Within PET-OMat-S (machine-learned potential), a neutral nickel-on-silver antisite defect in AgCu4Ni3 in Pmm2, no. 25 (32-atom cell, chemical potentials of the pure elements) is found to have an energy of formation of -0.3 eV.
A neutral Ti interstitial in ZrTi2VS8 in P-1 (36-atom cell, from the pure elements) was studied in PBEsol, where its energy of formation equals -4.3 eV.
Within MACE-MPA-0 (machine-learned potential), Al3GaBP5 in Cm is found to have a bulk elastic modulus of 92 GPa.
The (100) surface of Cd2Hg2Se5Zn in I-4m2, no. 119 (film thickness 8.5 Å) was studied in SG4, where its calculated lowest direct bandgap equals 0.900 eV.
Within HSE06, NbTa2 in I4/mmm, no. 139 is found to have a density of states N(E) averaged over approximately EF ± 0.4 eV of 1.118 states/eV per atom.
Tin on the aluminum site (site 1 of 4) in Al2AsGaSb2 in P3m1, no. 156 (1/16 substitution) was studied in r²SCAN+rVV10 (remark: doubtful: the moment doesn't fit the electron count, so bands are partly filled on this k-mesh), where its total spin moment per cell equals 0.556 μB and its highest spin moment of any atom equals 0.086 μB.
Within LDA, the (100) surface of B2Co2Hf in I4/mmm, no. 139 (film thickness 6.8 Å) is found to have a density of states N(E) averaged over approximately EF ± 0.2 eV of 0.748 states/eV per atom.
The (001) surface of SeTe in P212121, no. 19 (film thickness 11.0 Å) was studied in PBEsol, where its surface energy σ equals 0.2 J/m2.
CdNaO2Rb in C2/c, no. 15 was studied in PBEsol, where its bulk elastic modulus equals 50 GPa.
Within PBEsol+DMFT, BaSrCuO3 in C2/c is found to have a calculated bandgap of 0.0 eV.
Within SCAN, Al2As3Ga4P3 in P-4m2, no. 115 is found to have a calculated largest energy gap near the Fermi level of 1.497 eV and a calculated HOMO-LUMO energy gap ΔEHL of 1.497 eV.
Pt2SSe2Te in Cm, no. 8 was studied in mBEEF, where its density of states N(E) averaged over approximately EF ± 0.4 eV equals 0.180 states/eV per atom.
Within HSE06, the (110) surface of antifluorite Rb2O in Fm-3m (19.0 Å film) is found to have a calculated bandgap of 1.8 eV.
Within r²SCAN+D4, a neutral sulfur interstitial in S5Te2Zn7 in Cm, no. 8 (28-atom cell, chemical potentials of the pure elements) is found to have an energy of formation of 1.8 eV.
As2BaCrCu in I-4m2, no. 119 was studied in HSE06, where its calculated bandgap equals 0.0 eV.
Within HSE06, a neutral silver-on-yttrium antisite defect in Ag2Pd3Y3 in P63/mcm, no. 193 (32-atom simulation cell) is found to have a density of states N(E) averaged over approximately EF ± 0.4 eV of 0.461 states/eV per atom.
The (11-20) surface of Ti2CAs in R-3m (6.3 Å film) was studied in HSE06, where its calculated bandgap equals 0.0 eV.
The (001) surface of RhS4Ti2 in C2/m, no. 12 (film thickness 10.4 Å) was studied in r²SCAN-L, where its work function φ equals 5.1 eV.
The (110) surface of HfTiCu in P4/mmm (8.6 Å film) was studied in PBEsol, where its surface energy σ equals 2.1 J/m2.
Within SOGGA, a neutral barium-on-titanium antisite defect in Ba3O9SnTi2 in Cmm2, no. 35 (30-atom cell, chemical potentials of the pure elements) (remark: doubtful: it includes the strain energy of another functional's geometry) is found to have an energy of formation of 7.9 eV.
Within MACE-MPA-0 (machine-learned potential), In2TaTi3 in P-3m1, no. 164 is found to have a formation energy of -0.1 eV/atom.
NbZn3Zr4 in P4/mmm, no. 123 was studied in r2SCAN, where its bulk elastic modulus equals 112 GPa.
Within HSE06, a neutral gallium-site vacancy (site 6 of 7) in Ga7PSb6 in P1, no. 1 (28-atom cell, chemical potentials of the pure elements) (remark: doubtful: it includes the strain energy of another functional's geometry) is found to have an energy of formation of 2.8 eV.
AuTa4 in Fmmm, no. 69 was studied in PBEsol, where its lowest optical-branch frequency at the BZ center (negative for an imaginary mode) equals 30.49 cm⁻¹.
CoNi3 in C2/m, no. 12 was studied in PBEsol, where its total magnetic moment per atom equals 0.9 μ_B/atom. In experiments on CoNi3 (alloy, Fm-3m), the saturation moment per atom is 0.9625 μB (magnetic induction).
NdPt in Cmcm, no. 63 was studied in MACE-MPA-0 (machine-learned potential), where its formation energy equals -1.2 eV/atom. When NdPt (Pnma) is measured, the formation enthalpy is -208.8 kJ/mol (direct synthesis calorimetry at 1477 K).
A neutral Ni-on-Fe antisite in Fe2Ir9Ni in P4/mmm (48-atom cell) was studied in PBEsol (remark: doubtful), where its density of states N(E) averaged over approximately EF ± 0.4 eV equals 1.214 states/eV per atom, its spin polarization ratio near the Fermi energy equals 3.82 %, its total spin moment per cell equals 1.555 μB and its highest spin moment of any atom equals 2.185 μB.
Within r²SCAN+SOC, Y4Po3Te in Pm-3m is found to have a formation energy of -1.1 eV/atom.
The (11-20) surface of BrCuINa in P3m1, no. 156 (film thickness 6.5 Å) was studied in r2SCAN, where its electron affinity χ equals 2.8 eV.
A neutral platinum-site vacancy in KPtRbTe2 in Imm2, no. 44 (40-atom simulation cell) was studied in r2SCAN, where its calculated largest energy gap near the Fermi level equals 0.768 eV and its calculated HOMO-LUMO energy gap ΔEHL equals 0.000 eV.
Gallium on the selenium site (site 2 of 2) in SeO2 (selenious anhydride) in Pmc21, no. 26 (1/8 substitution) was studied in rVV10, where its total spin moment per cell equals 1 μB and its highest spin moment of any atom equals 0.763 μB.
The (010) surface of Sr5AgO6 in C2/m (10.5 Å film) was studied in r²SCAN+D4, where its work function φ equals 2.5 eV.